Simulation summary

Crystal & Symmetry & System & Theory & Remark & Result & experiment \\
\hline
Fe-Rh-Pt compound Fe$_{5}$RhPt$_{2}$ & I4/mmm & - & MACE-MPA-0 (machine-learned potential) & - & c$_{44}$ 113.2 GPa; ν$_{H}$ 0.344; longitudinal wave velocity of the polycrystalline aggregate 5.007 km s⁻¹; polycrystalline transverse sound velocity 2.438 km s⁻¹; θ$_{D}$ from the mean sound velocity 342.8 K & - \\
BaYCuS$_{2}$Te & Cmcm & - & PBEsol & - & enthalpy of formation -1.56 eV/atom & - \\
magnesium chromite & Fd$\bar{3}$m & - & r²SCAN & not the ground state & arithmetic mean of the Voigt and Reuss shear moduli 82.92 GPa; VRH Young's modulus 218.0 GPa; c$_{11}$ 270.9 GPa; c$_{12}$ 157.9 GPa; c$_{44}$ 107.3 GPa; largest on-site spin moment 2.896 Bohr magnetons & ordered moment = 2.2 μB (spinel, for Cr) \\
aluminium tetraoxycarbide & Cmc2$_{1}$ & - & LDA & - & computed band-gap energy 3.77 eV & - \\
Co-Pt-Ni compound Co$_{2}$PtNi & P4/mmm & - & HSE06 & - & computed band-gap energy 0.00 eV & - \\
Ta-Co-Ni compound Ta$_{4}$CoNi & F222 & - & HSE06 & - & DOS within ~0.4 eV of E$_{F}$ 0.628 states/eV per atom & - \\
Ti-Ta-Co compound Ti$_{5}$Ta$_{4}$Co & P4/mmm & - & HSE06 & doubtful: it includes the strain energy of another functional's geometry & enthalpy of formation 0.10 eV/atom & - \\
BaV$_{3}$O$_{8}$ (barium vanadium oxide) & C2/m & - & PBEsol+DMFT & - & largest screened d-shell local moment in the paramagnetic phase 0.923 Bohr magnetons; largest instantaneous d-shell magnetic moment 1.529 Bohr magnetons & - \\
Mg$_{6}$S$_{2}$SeTe$_{3}$ & P3m1 & - & SevenNet-l3i5 (machine-learned potential) & - & atomic volume 29.1 Å³ per atom & - \\
Rh-Ni-Cu compound RhNi$_{5}$Cu$_{4}$ & P4/mmm & - & PBEsol & doubtful & spin polarization near the Fermi level -13.60 % & - \\
HfV$_{3}$Ga$_{2}$C$_{2}$ (hafnium vanadium gallium carbide) & P3m1 & - & GAM & doubtful: it includes the strain energy of another functional's geometry & enthalpy of formation -0.32 eV/atom & - \\
calcite-type iron(III) borate & - & - & r²SCAN & - & computed minimum vertical band gap 1.674 eV & - \\
LiBiO2 & P21/m & - & rev-vdW-DF2 & - & lowest optical-branch frequency at the BZ center (negative for an imaginary mode) 67.10 cm^-1 & - \\
Ta-Ni-Pt compound Ta$_{2}$NiPt & Pmm2 & external pressure of 2 GPa & SOGGA11 & - & computed band-gap energy 0.00 eV & - \\
Zr-Pd-Hg compound ZrPdHg$_{2}$ & P4/mmm & - & PBEsol & - & DOS within ~0.2 eV of E$_{F}$ 0.922 states/eV per atom & - \\
Pt-Zn-Pb compound Pt$_{2}$ZnPb$_{2}$ & P$\bar{3}$m1 & cell parameters taken from Pt$_{2}$ZnGa$_{2}$ & TM & - & DOS within ~0.2 eV of E$_{F}$ 0.415 states/eV per atom & - \\
Rh-Cu compound RhCu$_{6}$ & R$\bar{3}$m & - & r²SCAN & - & enthalpy of formation 0.04 eV/atom & - \\
K$_{2}$PdF$_{3}$Cl & Amm2 & - & r²SCAN & - & arithmetic mean of the Voigt and Reuss shear moduli 12.07 GPa; VRH Young's modulus 31.00 GPa; ν$_{H}$ 0.284; longitudinal wave velocity of the polycrystalline aggregate 3.459 km s⁻¹; polycrystalline transverse sound velocity 1.900 km s⁻¹ & - \\
NbNiGe & P4/nmm & - & MACE-MPA-0 (machine-learned potential) & - & arithmetic mean of the Voigt and Reuss shear moduli 66.67 GPa; VRH Young's modulus 178.1 GPa; c$_{11}$ 231.0 GPa; c$_{12}$ 182.8 GPa; c$_{13}$ 131.8 GPa; c$_{33}$ 269.2 GPa & - \\
baddeleyite (zirconium(IV) oxide) & - & +4.5% [100]/[010] shear strain & mBJ & - & average electron effective mass 2.09 m_e & - \\
VMoB$_{2}$ (vanadium molybdenum boride) & P$\bar{1}$ & - & r²SCAN & - & ρ$_{calc}$ 7.207 g/cc; mean nearest-neighbour distance 2.038 Å & - \\
Nb-Al-W compound Nb$_{2}$AlW$_{12}$ & I4/m & +1.5% [110]/[001] shear strain & HSE06 & - & computed band-gap energy 0.00 eV & - \\
C$_{27}$H$_{22}$N$_{2}$O & P$\bar{1}$ & external pressure of 1 GPa & TASK & - & average electron effective mass 2.72 m_e & - \\
MgCd$_{3}$S$_{4}$ (magnesium cadmium sulfide) & R3m & - & PET-MAD-S 1.6 (machine-learned potential) & - & enthalpy of formation -1.04 eV/atom & - \\
Hf$_{4}$MoN$_{4}$ (hafnium molybdenum nitride) & I4/m & - & PBEsol & without LO-TO splitting & highest phonon wavenumber at q = 0 (without LO–TO splitting) 613 cm^-1 & - \\
BaCoS2O8 & R-3 & - & HSE06 & - & computed band-gap energy 5.03 eV & - \\
bismuth monophosphide & C2/m & external pressure of 0.5 GPa & mBEEF & doubtful & average band velocity magnitude at E$_{F}$ 10.75 10⁵ m/s & - \\
CdZnPbO$_{4}$ (cadmium zinc lead oxide) & P2/m & cell parameters taken from CdZnSnO$_{4}$ & r²SCAN & - & mean nearest-neighbour distance 2.087 Å; mean bond length between the Pb site and its 6 nearest neighbours 2.148 Å & - \\
In4Ga2Se5S & P3m1 & at 8 GPa & vdW-DF & - & average electron effective mass 0.11 m_e & - \\
Cu$_{5}$PO$_{4}$Te & P4/nmm & - & PBEsol & - & enthalpy of formation -0.81 eV/atom & - \\
PbCdTe$_{2}$ (lead cadmium telluride) & P3m1 & - & LDA & - & atomic volume 38.3 Å³ per atom & - \\
Ti3SiGe & Cmcm & - & r²SCAN+SOC & - & DOS within ~0.2 eV of E$_{F}$ 0.786 states/eV per atom & - \\